Simulation summary

At the HSE level, samarium aluminum sulfide (Sm<sub>3</sub>AlS<sub>6</sub>) (Cmc2<sub>1</sub>) (remark: 4f levels left out) shows a calculated E<sub>g</sub> of 3.04 eV.

At the r2SCAN, from the Fermi surface level, magnesium titanium nitride (MgTi<sub>4</sub>N<sub>5</sub>) (I4/m) shows a mean plasma energy ħω_p of 5.04 eV.

According to HSE, Sr(OH)I (Pnma) has a calculated direct band gap of 4.87 eV.

At the r2SCAN+rVV10 level, Ti<sub>4</sub>NiBi<sub>2</sub> intermetallic (I4/mcm) shows a maximum local moment m<sub>max</sub> of 0.47 Bohr magnetons, a magnetization of 0.00 T, an abs(P(E<sub>F</sub>)) of 0.00 % and a ferromagnetic stabilization energy relative to the lowest competing magnetic order of -15 meV per magnetic atom.

At the r²SCAN level, mullite-type SmMn<sub>2</sub>O<sub>5</sub> shows a volume per atom of 11.2 Å³/atom.

According to r²SCAN, Cs3OsO4 (I4/mmm) has a calculated E<sub>g</sub> of 0.39 eV.

According to r²SCAN, a (112)-oriented NdPd₂Sn₂ surface (#129) has an electron work function of 4.06 eV.

At the r2SCAN+U level, monoclinic WO3 (P21/c) shows a volume per atom of 13.3 Å³/atom. Experimentally, it has a volume of 13.22 Å³/atom (diffraction).

At the r2SCAN, from the optical spectrum level, yttrium copper oxide (Y<sub>3</sub>CuO) (Cmcm) shows a Drude plasma frequency of 2.51 eV.

According to r2SCAN+rVV10, the (111) facet of antifluorite Li<sub>2</sub>O has a γ<sub>surf</sub> of 0.76 J/m^2.

At the r²SCAN level, Fe<sub>7</sub>Ni<sub>2</sub> intermetallic (Fmmm) shows a ρ of 8.11 g/cm3, an E<sub>compound</sub> − E<sub>competing</sub> phases of 16 meV atom⁻¹, a crystal binding energy relative to isolated atoms of 4.71 eV atom⁻¹ and a total density of states (TDOS) at E<sub>F</sub> of 0.70 per eV per atom.

According to HSE, scandium titanium oxide (Sc<sub>2</sub>TiO<sub>5</sub>) (Cmc2<sub>1</sub>) has a BTE-calculated a-axis lattice thermal conductivity κ<sub>L</sub> at T = 300 K at the HSE06 level of 9.91 W m⁻¹ K⁻¹, a BTE-calculated LTC along the b axis at 300 K using HSE06 of 7.99 W m⁻¹ K⁻¹, a HSE06 lattice thermal conductivity κ<sub>lat</sub> in the c direction at 300 K from the phonon Boltzmann equation of 9.61 W m⁻¹ K⁻¹, a phonon mean free path at which the normalized cumulative κ<sub>L</sub> reaches 0.5 (BTE with HSE06, T = 300 K) of 49.9 nm, an average isotopically pure lattice thermal conductivity at 300 K (BTE, HSE06) of 9.18 W m⁻¹ K⁻¹ and a HSE06-BTE ratio of four-phonon to total scattering for heat-conducting modes at T = 300 K of 7.0 %.

According to r²SCAN, RuRh<sub>2</sub> intermetallic (I4/mmm) has a rigidity modulus of 185 GPa and a Young's modulus E of 459 GPa.

According to r2SCAN+rVV10, N2S3O (P212121) has a ρ of 2.06 g/cm3, an E<sub>compound</sub> − E<sub>competing</sub> phases of 399 meV atom⁻¹ and a crystal binding energy relative to isolated atoms of 3.49 eV atom⁻¹.

According to r2SCAN+U, 2H-AgCoO<sub>2</sub> (P6<sub>3</sub>/mmc) has a rigidity modulus of 60 GPa and a Young's modulus E of 162 GPa.

At the HSE level, tin vanadium oxide (SnV<sub>3</sub>O<sub>8</sub>) (P1) shows a phonon mean free path at which the normalized cumulative κ<sub>L</sub> reaches 0.5 (BTE with HSE06, T = 300 K) of 44.5 nm and a HSE06-BTE ratio of four-phonon to total scattering for heat-conducting modes at T = 300 K of 2.5 %.

At the AMSET without the carriers' screening of phonons (r2SCAN's bands fitted to HSE06's, with spin-orbit coupling) level, aluminum tin telluride (Al<sub>2</sub>SnTe) (I-42d) shows a Fröhlich scattering fraction for holes in the impurity-free crystal at 900 K of 80 %, an AMSET p-type PF_best/PF_worst at 900 K and the optimal doping for the best axis of 1.2, a p-type PF_max (AMSET, best axis, 900 K) of 48.4 μW/(cm K²), a σ (p = 10¹⁹ cm⁻³, 900 K, AMSET) of 53 S/cm and a hole drift mobility μ computed using AMSET at a carrier density of 10¹⁹ cm⁻³ and 900 K of 33 cm² V⁻¹ s⁻¹.

According to r2SCAN+rVV10, the (110) facet of Bi<sub>2</sub>SbSe<sub>4</sub> (C2/m) has an electron work function of 4.17 eV.

According to isotropic Eliashberg theory in r2SCAN, Zr<sub>5</sub>O<sub>2</sub>N (C2/c) has a T<sub>c</sub> obtained from the isotropic Eliashberg equations with the r²SCAN functional of 1.3 K.

At the r2SCAN, with a core hole level, Ti<sub>4</sub>GaC<sub>3</sub> MAX phase (element: C) shows an average C 1s binding energy (core-hole method) of 281.61 eV and a maximum C 1s BE difference between sites of 0.07 eV.

At the HSE level, magnesium gallium selenide (Mg<sub>3</sub>Ga<sub>2</sub>Se<sub>6</sub>) (R3) shows a volume per atom of 26.7 Å³/atom.

According to r²SCAN, the (21-30) facet of WC-type MoC has a γ<sub>surf</sub> of 3.64 J/m^2.

At the r2SCAN+U level, copper scandium oxide (Cu<sub>2</sub>ScO<sub>4</sub>) (C2/c) shows a Λ<sub>50</sub> (r2SCAN+U phonon BTE, 300 K) of 44.5 nm and a Γ<sub>4ph</sub>/Γ<sub>total</sub> of heat-carrying phonons at 300 K (r2SCAN+U, BTE) of 3.0 %.

According to GGA-PBEsol, cerium osmium silicide (CeOs<sub>2</sub>Si<sub>2</sub>) (I4/mmm) has a ρ of 11.46 g/cm3, an E<sub>compound</sub> − E<sub>competing</sub> phases of -54 meV atom⁻¹ and a total density of states (TDOS) at E<sub>F</sub> of 0.99 per eV per atom.